At the DFT (r2SCAN) level, Li2In(HPO4)(PO4) (P21) shows a calculated band-gap energy of 4.96 eV. According to hybrid DFT (HSE06), PuHgBr6 (C2/m) has a calculated smallest direct band-gap energy E_g,dir of 1.57 eV. According to DFT (r2SCAN), In2Pd5Mn (Fmmm) has a plasma frequency of 4.15 eV, an rms Fermi velocity ⟨v_F²⟩^(1/2) of 5.78 ×10⁵ m/s, a ρλ of 17.9 ×10⁻¹⁶ Ω m², a lowest free-carrier plasma energy of 3.77 eV, a largest principal plasma frequency of 4.68 eV and a resistivity scaling figure of merit ρλ for the best axis of 15.0 ×10⁻¹⁶ Ω m². Experimentally, EuH2 (Pnma) has a bulk modulus of 39.9 GPa (powder, compression in helium). According to DFT (r2SCAN), EuH2 (Pnma) has a shear modulus of 30.5 GPa, a modulus of elasticity of 74.7 GPa, a Poisson's ratio of 0.22, a crystal density of 6.38 g/cm3, a bulk modulus of 44.7 GPa and a universal anisotropic index of 0.03. At the r²SCAN+U level, W2AlFeO8 (P-1) shows a formation energy of -2.28 eV/atom. According to r²SCAN+rVV10, CrVTe4 (C2/m) has a Cr 3d partial density of states at the Fermi level per eV per Cr atom of 0.26, a V 3d partial density of states at the Fermi level per eV per V atom of 0.78, a Te 5s partial density of states at the Fermi level per eV per Te atom of 0.010 and a Te 5p partial density of states at the Fermi level per eV per Te atom of 0.34. According to DFT (r2SCAN), IrNi4V (C2/m) has a g(E_F) of 0.86 per eV per atom. According to r²SCAN+U, MnSrAsO6 (P312) has a ρλ along the worst axis of 263 ×10⁻¹⁶ Ω m² and a spin polarization of the current of 100 %. At the DFT (r2SCAN) level, V8C3N2 (C2/m) shows an average Bader charge of V of 1.11 e, an average Bader charge of C of -1.80 e and an average Bader charge of N of -1.72 e. According to DFT (r2SCAN), AlLaGe2 (Cmcm) has a ρλ along the worst axis of 44.8 ×10⁻¹⁶ Ω m². According to DFT (r2SCAN), RhFe5 (C2/m) has a d ln M/d ln V of 0.49 and a bulk modulus of 188 GPa. At the r²SCAN+SOC level, MgZrMoO6 (P42nm) shows a VB spin splitting of 0.00 meV and a conduction-band spin splitting of 0.00 meV. At the DFT (r2SCAN) level, Zn4Cu2Hf3 (C2/m) shows a g(E_F) of 0.75 per eV per atom. According to r²SCAN+rVV10, C12H8CdI2N2 (C2/c) has a bulk modulus K of 14 GPa. At the r²SCAN+U level, Bi2AlCrO6 (R3) shows an average Bader volume of Bi of 16.8 Å³, an average Bader volume of Al of 3.2 Å³, an average Bader volume of Cr of 7.5 Å³ and an average Bader volume of O of 11.9 Å³. At the DFT (r2SCAN) level, Gd2IrO6 (P212121) shows a bulk modulus K of 139 GPa. According to DFT (r2SCAN), Sc2Sr3TeO9 (P-3m1) has an effective mass of electrons of 1.10 m₀. At the hybrid DFT (HSE06) level, Bi11O20P (P1) shows a calculated band-gap energy of 2.26 eV. At the DFT (r2SCAN) level, GaPt2Zr2 (C2/c) shows an average Bader volume of Zr of 14.1 Å³, an average Bader volume of Pt of 22.5 Å³ and an average Bader volume of Ga of 16.6 Å³. According to DFT (r2SCAN), CaY5S6 (C2/m) has a plasma frequency of 4.77 eV, an rms Fermi velocity ⟨v_F²⟩^(1/2) of 6.90 ×10⁵ m/s, a ρλ of 16.1 ×10⁻¹⁶ Ω m², a lowest free-carrier plasma energy of 4.36 eV, a largest principal plasma frequency of 5.19 eV and a resistivity scaling figure of merit ρλ for the best axis of 14.0 ×10⁻¹⁶ Ω m². At the r²SCAN+rVV10 level, NaO2F2 (P-1) shows an effective mass of electrons at an angle of 6° to [10−1] of 1.1 m₀, a m_e* at 6° from the (010) plane normal of 12 m₀ and an effective electron mass at 32° to the a direction of 27 m₀. According to DFT (r2SCAN), In4AgPd3Ba2 (P-4m2) has a g(E_F) of 0.54 per eV per atom. At the DFT (r2SCAN) level, Cu5PtNi6 (Immm) shows a nearest-neighbour Ni–Cu distance of 2.46 Å, a shortest Cu–Cu distance of 2.48 Å and a nearest-neighbour Ni–Pt distance of 2.54 Å. According to DFT (r2SCAN), Ni5Co24 (I-43m) has a bulk modulus K of 211 GPa. According to DFT (r2SCAN), W2GaLiO8 (P2/c) has an O 2p electron count per atom (filled states) of 4.8 and a VBM-referenced center of mass of the occupied O 2p partial DOS of -2.33 eV. At the DFT (r2SCAN) level, Al3AgCa3Si2 (P-62m) shows a plasma frequency of 2.30 eV, an rms Fermi velocity ⟨v_F²⟩^(1/2) of 4.76 ×10⁵ m/s, a ρλ of 47.1 ×10⁻¹⁶ Ω m², a lowest free-carrier plasma energy of 2.13 eV, a largest principal plasma frequency of 2.37 eV and a resistivity scaling figure of merit ρλ for the best axis of 46.0 ×10⁻¹⁶ Ω m². At the DFT (r2SCAN) level, GaRuVTa (F-43m) shows an imaginary part of the dielectric constant due to interband transitions at 0.5 eV of 0.02, an imaginary part of the dielectric constant due to interband transitions at 0.75 eV of 0.01, an imaginary part of the dielectric constant due to interband transitions at 1 eV of 0.10, an imaginary part of the dielectric constant due to interband transitions at 1.25 eV of 1.4, an imaginary part of the dielectric constant due to interband transitions at 1.5 eV of 8.6 and an imaginary part of the dielectric constant due to interband transitions at 2 eV of 27. According to DFT (r2SCAN), ScGdSi (I4/mmm) has an ε_1 at 633 nm of 4.3 and an ε″(633 nm) of 21. At the DFT (r2SCAN) level, Au5Cu2La4 (P2/m) shows a bulk modulus K of 75 GPa. According to r²SCAN+SOC, Ga2SrP2 (P21/c) has a VB spin splitting of 0.00 meV, a linear spin-splitting coefficient for holes of 0.00 eV Å, a conduction-band spin splitting of 0.00 meV and a SOC-induced spin-splitting parameter α (conduction band) of 0.00 eV Å. At the DFT (r2SCAN) level, Ni6PtSb (Fm-3m) shows a Curie temperature of 350 K, a mean-field ordering temperature of 418 K, a Weiss temperature θ_W of 408 K and an energy width of the spin-wave spectrum of 799 meV. At the DFT (r2SCAN) level, Mn2Sc3Si3 (Cmcm) shows an elastic constant C44 of 73.3 GPa, an elastic constant C55 of 83.8 GPa and an elastic constant C66 of 97.1 GPa.